DFT results

Heusler Cu$_2$NiSn by PBEsol => DOS near E$_F$ (about ±0.2 eV) 0.421 states/eV per atom, Fermi velocity averaged over the Fermi surface 7.564 10⁵ m/s
tetragonal O$_4$SnW [P4/mmm] by PBE => average volume per atom 10.8 Å³ per atom [expt.: O4SnW (Pnna): volume = 13.65 Å³/atom (diffraction)]